First-principles data

Q: What does r2SCAN meta-GGA give for YMgO(BO3) (space group Pnma)?
A: The r2SCAN gap without the coupling is 5.03 eV.

Task: estimate the r2SCAN meta-GGA result for chrysoberyl (beryllium aluminate).
Answer: r2SCAN gap without the coupling 7.35 eV
In the lab, it shows a band gap of 9.0 eV (single crystal, 300 K, estimate from VUV reflection and luminescence excitation spectra).

Task: estimate the r2SCAN meta-GGA result for SrTa4O11 (space group P6322).
Answer: r2SCAN gap without the coupling 4.05 eV

Q: What does r2SCAN meta-GGA give for InP4N7 (space group Pmn21)?
A: The r2SCAN gap without the coupling is 3.23 eV.

Q: What does r2SCAN meta-GGA give for AcZnPa2N5 (actinium zinc protactinium nitride) (space group I4/mcm)?
A: The r2SCAN gap without the coupling is 0.90 eV.

Task: estimate the r2SCAN meta-GGA result for Ga5As2PS3 (space group Pmm2).
Answer: r2SCAN gap without the coupling 1.63 eV

Q: What does r2SCAN meta-GGA give for Fr2NaAlH6 (francium sodium aluminum hydride) (space group Fm-3m)?
A: The r2SCAN gap without the coupling is 2.46 eV.

Task: estimate the r2SCAN meta-GGA result for Cu2C5NH4SCl (space group Pc).
Answer: r2SCAN gap without the coupling 1.60 eV

Q: What does r2SCAN meta-GGA give for CaSn2O5 (calcium tin oxide) (space group Cmcm)?
A: The r2SCAN gap without the coupling is 2.28 eV.

Task: estimate the r2SCAN meta-GGA result for K2CuP (space group Cmcm).
Answer: r2SCAN gap without the coupling 1.31 eV

Q: What does r2SCAN meta-GGA give for K2Tl2S3 (space group C2/m)?
A: The r2SCAN gap without the coupling is 0.78 eV.

Task: estimate the r2SCAN meta-GGA result for Cs2(NH3)H2 (space group Cm).
Answer: r2SCAN gap without the coupling 3.29 eV

Q: What does r2SCAN meta-GGA give for NaCuC2 (sodium copper carbide) (space group P4/mmm)?
A: The r2SCAN gap without the coupling is 1.05 eV.

Q: What does r2SCAN meta-GGA give for Cs5TaS4Br2 (space group Amm2)?
A: The r2SCAN gap without the coupling is 3.37 eV.

Q: What does r2SCAN meta-GGA give for Rb2TlSbO4 (space group I-4)?
A: The r2SCAN gap without the coupling is 3.02 eV.

Task: estimate the r2SCAN meta-GGA result for K2Sn2Se5 (potassium tin selenide) (space group C2/c).
Answer: r2SCAN gap without the coupling 1.30 eV